Calculated properties

| compound | symmetry | system | method | result | observed |
|---|---|---|---|---|---|
| rhombohedral Bi₂Sr₃S₄Te₂ | R-3m | - | r2SCAN+D3(BJ) | lattice constant a 4.258 Å; lattice constant c 61.83 Å; density 5.463 g/cm³; mean distance to the nearest neighbour 3.006 Å | - |
| tetragonal Ga₄BAs₅ | I-4m2 | - | HSE06 | lattice constant a 3.868 Å; lattice constant c 27.93 Å; density 5.281 g/cm³; mean distance to the nearest neighbour 2.367 Å | - |
| orthorhombic Al₂BaSe₂Te₂ | Cccm | - | r2SCAN | lattice constant a 6.520 Å; lattice constant b 11.89 Å; lattice constant c 11.93 Å; density 4.341 g/cm³; mean distance to the nearest neighbour 2.625 Å; shortest distance from Ba to its first shell of neighbours 3.530 Å | - |
| rhombohedral AlGa₂Sc₂N₅ | R3m | - | r2SCAN | lattice constant a 3.059 Å; lattice constant c 36.87 Å; density 5.443 g/cm³; mean distance to the nearest neighbour 2.131 Å | - |
| tetragonal MnCo | P4/mmm | - | r2SCAN | lattice constant a 2.490 Å; lattice constant c 3.895 Å; density 7.829 g/cm³; mean distance to the nearest neighbour 2.490 Å | - |
| NiO2 | P63mc | -0.75% biaxial strain in the (0001) plane | HSE06+D3 | lattice constant a 2.740 Å; density 5.042 g/cm³; mean distance to the nearest neighbour 1.840 Å; shortest distance from Ni to its first shell of neighbours 1.840 Å; longest distance from Ni to its first shell of neighbours 1.840 Å; strain normal to the (0001) plane 0.596 % | - |
| Pb3ZnSTe2Se | Pm | - | HSE06 | lattice constant a 7.573 Å; lattice constant b 4.376 Å; lattice constant c 7.747 Å; density 6.955 g/cm³; mean distance to the nearest neighbour 2.706 Å; β of the conventional cell 101.6 ° | - |
| tetragonal InNi₅Te | P4/mmm | - | r2SCAN | lattice constant a 3.731 Å; lattice constant c 7.026 Å; density 9.101 g/cm³; mean distance to the nearest neighbour 2.543 Å | - |
| orthorhombic Al₂GaN₃ | Immm | at 6 GPa | r2SCAN | lattice constant a 2.879 Å; lattice constant b 4.072 Å; lattice constant c 8.643 Å; density 5.430 g/cm³; mean distance to the nearest neighbour 2.011 Å; shortest distance from Al to its first shell of neighbours 1.998 Å | - |
| Hf2Ge | I4/mcm | -1% uniaxial strain along [110] | r2SCAN | lattice constant a 6.584 Å; lattice constant c 5.286 Å; density 12.45 g/cm³; mean distance to the nearest neighbour 2.760 Å; shortest distance from Hf to its first shell of neighbours 2.810 Å; longest distance from Hf to its first shell of neighbours 3.545 Å | unstrained Hf2Ge (CuAl2 type, I4/mcm): a = 6.574, c = 5.361 Å |
| K2TaNbO6 | Imm2 | -2% biaxial strain in the (010) plane | r2SCAN | lattice constant a 5.562 Å; lattice constant b 8.030 Å; lattice constant c 5.574 Å; density 5.977 g/cm³; strain normal to the (010) plane 0.880 % | - |
| tetragonal Ga₃PtBa | I4mm | - | r2SCAN | lattice constant a 4.522 Å; lattice constant c 10.68 Å; density 8.237 g/cm³; mean distance to the nearest neighbour 2.732 Å | - |
| monoclinic In₂Al₂PAsSb₂ | Cm | - | HSE06 | lattice constant a 14.28 Å; lattice constant b 4.278 Å; lattice constant c 7.431 Å; density 4.703 g/cm³; mean distance to the nearest neighbour 2.541 Å; β of the conventional cell 99.95 ° | - |
| trigonal Bi₂Mg₂Ca | P-3m1 | at 0.5 GPa | r2SCAN | lattice constant a 4.729 Å; lattice constant c 7.668 Å; density 5.666 g/cm³; mean distance to the nearest neighbour 2.985 Å; shortest distance from Ca to its first shell of neighbours 3.302 Å; longest distance from Ca to its first shell of neighbours 3.302 Å | Bi2Mg2Ca (Al2CaSi2 type, P-3m1) at ambient pressure: density 5.8 g/cm³ (direct density measurement); Bi2Mg2Ca (trigonal CaAl2Si2-type, P-3m1) at ambient pressure: a = 4.724 Å (300 K, powder XRD) |
| monoclinic SnPd₅ | C2/m | -3% biaxial strain in the (010) plane | r2SCAN | lattice constant a 8.427 Å; lattice constant b 4.207 Å; lattice constant c 5.406 Å; density 11.78 g/cm³; mean distance to the nearest neighbour 2.680 Å; shortest distance from Pd to its first shell of neighbours 2.673 Å | - |
| zinc-blende gallium phosphide | - | - | HSE06 | lattice constant a 5.465 Å; density 4.098 g/cm³; mean distance to the nearest neighbour 2.366 Å; mean distance from P to its 4 nearest neighbours 2.366 Å | a = 5.451 Å (cubic, 300 K), density 4.13 g/cm³ (theoretical density) |